crystal	space group	case	functional	remark	result	experimental value
CrAsSe	P213	-	r2SCAN meta-GGA	-	average vibrational frequency of the chromium atoms 224 cm⁻¹; average vibrational frequency of the arsenic atoms 175 cm⁻¹; average vibrational frequency of the selenium atoms 168 cm⁻¹	-
SmTlTe2	R-3m	300 K	r2SCAN+rVV10	-	a-axis phonon thermal conductivity κph 1.4 W/m·K; LTC along the b-axis 1.4 W/m·K; κph ∥ c 1.2 W/m·K	-
Cr2MnSe2S2	F-43m	-	r2SCAN meta-GGA	without LO-TO splitting	top zone-centre optical mode 346 cm⁻¹	-
Ba6Te5Se	C2/m	300 K	r2SCAN+rVV10	-	median mean free path Λ of thermal energy carriers 31 nm; median phonon group velocity (heat-carrying modes) 1.6 km s⁻¹; κ-weighted median phonon relaxation time 17 ps	-
NiScGaO4	Imma	-	r2SCAN+U	-	largest phonon frequency in the Brillouin zone 723 cm⁻¹; arithmetic mean of the phonon frequencies 371 cm⁻¹; Debye temperature from the first moment of the phonon density of states 712 K; widest gap in the phonon density of states 0 cm⁻¹; zero-point energy 69.0 meV atom⁻¹; constant-volume specific heat capacity at 298 K 0.556 J g⁻¹ K⁻¹	-
PrZr2F11	Ibam	-	r2SCAN meta-GGA	4f levels left out	calculated minimum direct band gap 6.76 eV	-
ZrSc3O6	P21/m	600 K	r2SCAN meta-GGA	metallic, and in good metals electrons carry most of the heat; the lattice part leaves out scattering by electrons, so may be too high	lattice thermal conductivity along the a axis within a single 100 nm grain 3.0 W/m·K; b-axis lattice thermal conductivity of a single 100 nm grain 5.5 W/m·K; intragrain lattice thermal conductivity along c for a grain size of 100 nm 3.6 W/m·K	-
ordered Bi2Te1.5Se1.5	Cm	300 K	r2SCAN+rVV10	-	median velocity of phonons carrying heat along the worst-conducting direction 0.81 km s⁻¹; median τph (heat carriers, lowest-κ direction) 71 ps	-
SnNa4S4	P-421c	-	r2SCAN meta-GGA	-	maximum longitudinal piezoelectric stress coefficient 0.17 C m⁻²; longitudinal piezoelectric d constant maximised over direction 10.0 pC/N; largest piezoelectric shear constant d 22.9 pC/N; magnitude of dh 0.0 pC/N; maximum longitudinal piezoelectric voltage coefficient 139 mV m/N; largest squared electromechanical coupling coefficient for thickness vibration 1.1 %	-
CdSiAsP	I212121	-	r2SCAN meta-GGA	-	clamped-ion dielectric permittivity ε(∞) 10.4; ionic part of the relative permittivity 2.53; refractive index (RI) 3.23; birefringence Δn 0.034; sub-bandgap reflectance 0.278; electronic polarizability 16.3 Å³ per formula unit	-
CdZnGe2P4	I-4	holes	HSE06 + spin-orbit coupling	-	Seebeck coefficient α for a doping density of 1e+18/cm³ at 900 K 687 μV/K; Seebeck coefficient α for a doping density of 1e+19/cm³ at 900 K 490 μV/K; Seebeck coefficient α for a doping density of 1e+20/cm³ at 900 K 296 μV/K; Seebeck coefficient α for a doping density of 1e+21/cm³ at 900 K 129 μV/K	-
ordered Mg0.2Cd0.8S	R3m	300 K	r2SCAN+rVV10	-	lattice thermal conductivity along the a axis within a single 100 nm grain 5.3 W/m·K; b-axis lattice thermal conductivity of a single 100 nm grain 5.3 W/m·K; intragrain lattice thermal conductivity along c for a grain size of 100 nm 2.4 W/m·K	-
tetragonal GeO2	-	-	r2SCAN meta-GGA	without LO-TO splitting	top zone-centre optical mode 855 cm⁻¹	highest zone-centre phonon = 873 cm⁻¹ (rutile-type, 300 K, micro-Raman spectroscopy)
In4Sb3Se	I-42m	-	r2SCAN meta-GGA	-	energy below which phonons contribute half of the electrical resistivity at 77 K 4.7 meV	-
2H-ScCuO2	-	300 K	r2SCAN meta-GGA	-	a-axis phonon thermal conductivity κph 21 W/m·K; LTC along the b-axis 21 W/m·K; κph ∥ c 33 W/m·K	-
CoCaSi4O10	Ccce	-	r2SCAN+U	-	largest phonon frequency in the Brillouin zone 1288 cm⁻¹; arithmetic mean of the phonon frequencies 496 cm⁻¹; Debye temperature from the first moment of the phonon density of states 951 K; widest gap in the phonon density of states 174 cm⁻¹; zero-point energy 92.2 meV atom⁻¹; constant-volume specific heat capacity at 298 K 0.696 J g⁻¹ K⁻¹	-